{"formula": "hexagonal Cl3La", "sg": "P63/m", "case": "under biaxial strain of -0.8% in the (0001) plane", "xc": "HSE06", "calculated smallest direct gap [eV]": 5.750, "experiment": "unstrained Cl3La (P63/m): band gap = 7.0 eV"}
{"formula": "hexagonal Fe12GaGe11Sc2", "sg": "P-6m2", "xc": "PBE", "highest spin moment of any atom [Bohr magnetons]": 1.840}
{"formula": "PtFe", "sg": "R-3m", "xc": "LDA", "volume per atom [Å3/atom]": 13, "experiment": "PtFe (P4/mmm): volume = 13.70 Å³/atom (diffraction)"}
{"formula": "Gd2Ni4Si5", "sg": "Cmcm", "xc": "PBE+U", "volume per atom [Å3/atom]": 16}
{"formula": "trigonal GaN3Sc2", "sg": "P3m1", "xc": "PBEsol", "remark": "without LO-TO splitting", "ω_max(Γ) [cm⁻¹]": 669}
{"formula": "tetragonal BrClTl2", "sg": "P4/mmm", "xc": "optB88-vdW", "E_form [eV/atom]": -1.1}
{"formula": "body-centered cubic Au", "xc": "r2SCAN", "volume per atom [Å3/atom]": 18, "experiment": "Au (Fm-3m): volume = 16.96 Å³/atom (diffraction)"}
{"formula": "cubic AlInO3", "sg": "Pm-3m", "xc": "PBE", "volume per atom [Å3/atom]": 10}
{"formula": "CdCl2-type Cl2Co", "case": "+1.6% axial strain in the [11-20] direction", "xc": "LDA+U", "magnetic moment per atom [μB per atom]": 1.0}
{"formula": "YLuAl2O6", "sg": "I-42m", "case": "at 10 GPa", "xc": "PBE", "lattice parameter a [Å]": 5.129, "cell length c [Å]": 7.355, "crystal density [g/cm3]": 7.104, "mean nearest-neighbor separation [Å]": 1.941, "d_min(Al–first shell) [Å]": 1.839, "largest Al–ligand distance in the first coordination shell [Å]": 1.870}
{"formula": "trigonal Mg4Se3Te", "sg": "P3m1", "xc": "PBEsol", "E_form [eV/atom]": -1.1}
{"formula": "monoclinic B4Fe5Mn2Pt", "sg": "Pm", "xc": "LDA", "E_form [eV/atom]": -0.3}
{"formula": "Co3Ag3Sn2", "sg": "R3m", "xc": "MACE-MPA-0 (machine-learned potential)", "lowest Γ-point phonon frequency excluding acoustic modes (imaginary reported as negative) [cm⁻¹]": 58.27}
{"formula": "wurtzite AlSb", "sg": "P63mc", "xc": "SevenNet-0 (machine-learned potential)", "E_form [eV/atom]": -0.2, "experiment": "AlSb (sphalerite, F-43m): formation enthalpy = -0.2697 eV/atom (298 K, extrapolated from 800 K with constant ΔCp, solid-electrolyte emf)"}
{"formula": "rhombohedral GeO6Ti2Zn", "sg": "R3", "xc": "r2SCAN", "volume per atom [Å3/atom]": 11}
{"formula": "monoclinic Co7Cu", "sg": "C2/m", "case": "-0.5% axial strain in the [001] direction", "xc": "vdW-DF-C09", "magnetic moment per atom [μB per atom]": 1.4}
{"formula": "Li2ZnTiH8", "sg": "P-1", "xc": "PBEsol", "remark": "doubtful", "electron band mass [m_0]": 1.44}
{"formula": "tetragonal O4SiZr", "sg": "P4/nbm", "xc": "WC", "remark": "doubtful", "electron band mass [m_0]": 1.89}
{"formula": "cubic AlCZn", "sg": "F-43m", "xc": "PBE+D3", "remark": "without LO-TO splitting", "ω_max(Γ) [cm⁻¹]": 248}
{"formula": "trigonal C4GeSnV4", "sg": "P3m1", "xc": "r2SCAN", "remark": "doubtful", "mean density of states in a window of roughly ±0.2 eV centred on EF [states/eV per atom]": 0.382}
{"formula": "Cu3AgBr4", "sg": "P-43m", "case": "-2% biaxial strain in the (001) plane", "xc": "PBE", "crystal density [g/cm3]": 5.084, "mean nearest-neighbor separation [Å]": 2.518, "d_min(Ag–first shell) [Å]": 2.697, "largest Ag–ligand distance in the first coordination shell [Å]": 2.697, "out-of-plane strain ε⊥ for the (001) orientation [%]": 3.075}
{"formula": "trigonal C5Si4Sn", "sg": "P3m1", "xc": "PBEsol", "volume per atom [Å3/atom]": 11}
{"formula": "triclinic NbP2Ta", "sg": "P1", "xc": "r2SCAN", "remark": "doubtful: it includes the strain energy of another functional's geometry", "total energy with respect to the C2-ordered phase [meV/atom]": -0.219}
{"formula": "monoclinic Li5O5Sb", "sg": "C2/m", "xc": "PBE", "calculated band gap Eg [eV]": 3.2}
{"formula": "monoclinic B2Ca2NiO6", "sg": "P21/c", "xc": "r2SCAN", "magnetic moment per atom [μB per atom]": 0.2}
{"formula": "Ga6AlSb2As5", "sg": "Cm", "xc": "PBEsol+D3(BJ)", "E_form [eV/atom]": -0.2}
{"formula": "hexagonal MoN2Zr", "sg": "P-6m2", "case": "under biaxial strain of -2% in the (10-10) plane", "xc": "r²SCAN+rVV10", "remark": "doubtful", "average band velocity magnitude at EF [10⁵ m/s]": 2.665}
{"formula": "tetragonal GeSiW", "sg": "I4mm", "xc": "revPBE", "mean density of states in a window of roughly ±0.2 eV centred on EF [states/eV per atom]": 0.179, "average band velocity magnitude at EF [10⁵ m/s]": 4.682}
{"formula": "trigonal Pb2Si2Sr", "sg": "P-3m1", "xc": "MACE-MPA-0 (machine-learned potential)", "volume per atom [Å3/atom]": 29}
{"formula": "MoSe2", "case": "2D slab, +0.5% in-plane biaxial strain", "xc": "revPBE", "remark": "without LO-TO splitting", "ω_max(Γ) [cm⁻¹]": 330}
{"formula": "CuScO2", "sg": "P-6m2", "xc": "PBEsol", "mean density of states in a window of roughly ±0.2 eV centred on EF [states/eV per atom]": 0.256, "average band velocity magnitude at EF [10⁵ m/s]": 2.144}
{"formula": "Sn2SSe", "sg": "P21/m", "xc": "GW (G0W0@PBE)", "calculated band gap Eg [eV]": 0.9}